{"compound": "Al3Ga2N3P2", "space_group": "R3m", "method": "PET-MAD-S 1.6 (machine-learned potential)", "remark": "without LO-TO splitting", "highest zone-center phonon frequency [cm⁻¹]": 752}
{"compound": "MoNb2Ru", "space_group": "Fm-3m", "method": "DFT (r2SCAN)", "remark": "without LO-TO splitting", "highest zone-center phonon frequency [cm⁻¹]": 232}
{"compound": "zincblende GeSi", "space_group": "F-43m", "system": "uniaxial strain ∥ [110]: +1.5%", "lab value": "Si0.5Ge0.5 (diamond-type random alloy, Fd-3m): highest zone-centre phonon = 490 cm⁻¹ (film, 300 K, Raman scattering)", "method": "SevenNet-l3i5 (machine-learned potential)", "remark": "without LO-TO splitting", "highest zone-center phonon frequency [cm⁻¹]": 337}
{"compound": "ZnTe", "space_group": "F-43m", "system": "+4.5% shear strain between [110] and [001]", "lab value": "unstrained ZnTe (zinc blende, F-43m): highest zone-centre phonon = 177 cm⁻¹ (single crystal, 300 K, off-resonance Raman)", "method": "DFT (r2SCAN)", "remark": "without LO-TO splitting", "highest zone-center phonon frequency [cm⁻¹]": 180}
{"compound": "Ag2BiBr2I4Tl", "space_group": "P1", "system": "constrained to the Na2TlBiI4Br2 lattice", "method": "DFT (r2SCAN)", "remark": "without LO-TO splitting", "highest zone-center phonon frequency [cm⁻¹]": 148}
{"compound": "Pb3S2Se3Sn2", "space_group": "R3m", "system": "-1% isotropic strain within the (11-20) plane", "method": "SevenNet-0 (machine-learned potential)", "remark": "without LO-TO splitting", "highest zone-center phonon frequency [cm⁻¹]": 197}
{"compound": "Al4AsP2Sb", "space_group": "Amm2", "method": "PET-OMAD-S (machine-learned potential)", "remark": "without LO-TO splitting", "highest zone-center phonon frequency [cm⁻¹]": 409}
{"compound": "LaO6Ra2Sb", "space_group": "R-3", "system": "uniaxial strain ∥ [11-20]: -1.5%", "method": "DFT (r2SCAN)", "remark": "doubtful; without LO-TO splitting", "highest zone-center phonon frequency [cm⁻¹]": 727}
{"compound": "Cl2INNi3", "space_group": "Pm", "method": "DFT (r2SCAN)", "remark": "doubtful; without LO-TO splitting", "highest zone-center phonon frequency [cm⁻¹]": 700}
{"compound": "LuMn2Si2", "space_group": "I4/mmm", "method": "MACE-MPA-0 (machine-learned potential)", "remark": "without LO-TO splitting", "highest zone-center phonon frequency [cm⁻¹]": 367}
{"compound": "Ag2Au2SbSn", "space_group": "I4mm", "system": "constrained to the Au2Cu2SnSb lattice", "method": "DFT (r2SCAN)", "remark": "without LO-TO splitting", "highest zone-center phonon frequency [cm⁻¹]": 213}
{"compound": "Pb2GeSiO8", "space_group": "C2/m", "system": "on the lattice of Sn2GeSiO8", "method": "DFT (PBEsol)", "remark": "doubtful: a control may not isolate what it is meant to, or may not be quite as described; without LO-TO splitting", "highest zone-center phonon frequency [cm⁻¹]": 812}
{"compound": "Al7As5P2", "space_group": "R3m", "method": "PET-OMAD-S (machine-learned potential)", "remark": "without LO-TO splitting", "highest zone-center phonon frequency [cm⁻¹]": 441}
{"compound": "Ir3Ni", "space_group": "Pm-3m", "method": "HSE12s", "remark": "doubtful; without LO-TO splitting", "highest zone-center phonon frequency [cm⁻¹]": 231}
{"compound": "LaO3Y", "space_group": "P-3m1", "method": "DFT (PBEsol)", "remark": "without LO-TO splitting", "highest zone-center phonon frequency [cm⁻¹]": 544}
{"compound": "NaPS", "space_group": "P21/m", "method": "SevenNet-0 (machine-learned potential)", "remark": "without LO-TO splitting", "highest zone-center phonon frequency [cm⁻¹]": 473}
{"compound": "Al2GeS", "space_group": "I-42d", "system": "-0.5% biaxial strain in the (110) plane", "method": "DFT (PBEsol)", "remark": "without LO-TO splitting", "highest zone-center phonon frequency [cm⁻¹]": 391}
{"compound": "AsO6SbSc2", "space_group": "R3m", "method": "DFT (PBEsol)", "remark": "without LO-TO splitting", "highest zone-center phonon frequency [cm⁻¹]": 744}
{"compound": "Cd2Se2TeZn", "space_group": "P3m1", "method": "DFT (r2SCAN)", "remark": "without LO-TO splitting", "highest zone-center phonon frequency [cm⁻¹]": 215}
{"compound": "Sc2Sn2Te5", "space_group": "P-3m1", "method": "r2SCAN+rVV10", "remark": "without LO-TO splitting", "highest zone-center phonon frequency [cm⁻¹]": 233}
{"compound": "B4NPSb2", "space_group": "R3m", "method": "PET-OMAD-S (machine-learned potential)", "remark": "without LO-TO splitting", "highest zone-center phonon frequency [cm⁻¹]": 963}
{"compound": "Cr4Mg", "space_group": "I4/m", "method": "hybrid DFT (HSE06)", "remark": "without LO-TO splitting", "highest zone-center phonon frequency [cm⁻¹]": 400}
{"compound": "Ta2NbRh", "space_group": "P4/mmm", "method": "hybrid DFT (HSE06)", "remark": "without LO-TO splitting", "highest zone-center phonon frequency [cm⁻¹]": 249}
{"compound": "Mg2O7V2", "space_group": "P-1", "system": "uniaxial strain ∥ [100]: +1.6%", "method": "DFT (PBEsol)", "remark": "without LO-TO splitting", "highest zone-center phonon frequency [cm⁻¹]": 1017}
{"compound": "GaAlTe2", "space_group": "Pnma", "method": "PET-OMat-S (machine-learned potential)", "remark": "without LO-TO splitting", "highest zone-center phonon frequency [cm⁻¹]": 349}
{"compound": "C3Ca3Se", "space_group": "Cmmm", "system": "uniaxial strain ∥ [010]: +0.5%", "method": "DFT (r2SCAN)", "remark": "without LO-TO splitting", "highest zone-center phonon frequency [cm⁻¹]": 1673}
{"compound": "BeS2Zn", "space_group": "P3m1", "method": "DFT (PBEsol)", "remark": "without LO-TO splitting", "highest zone-center phonon frequency [cm⁻¹]": 567}
{"compound": "Mo3TaW2", "space_group": "P4mm", "method": "EAM (force field)", "remark": "without LO-TO splitting", "highest zone-center phonon frequency [cm⁻¹]": 231}
{"compound": "Ba3Y", "space_group": "Cmmm", "method": "HISS", "remark": "without LO-TO splitting", "highest zone-center phonon frequency [cm⁻¹]": 102}
{"compound": "L10 PtV", "system": "+3% isotropic strain within the (100) plane", "method": "DFT (r2SCAN)", "remark": "without LO-TO splitting", "highest zone-center phonon frequency [cm⁻¹]": 190}
{"compound": "O2S", "space_group": "P21", "system": "3 GPa", "lab value": "O2S (Aea2) at ambient pressure: highest zone-centre phonon = 1322 cm⁻¹ (infrared absorption)", "method": "vdW-DF-C09", "remark": "without LO-TO splitting", "highest zone-center phonon frequency [cm⁻¹]": 1157}
{"compound": "CdZn2Se3", "space_group": "Imm2", "method": "DFT (r2SCAN)", "remark": "without LO-TO splitting", "highest zone-center phonon frequency [cm⁻¹]": 216}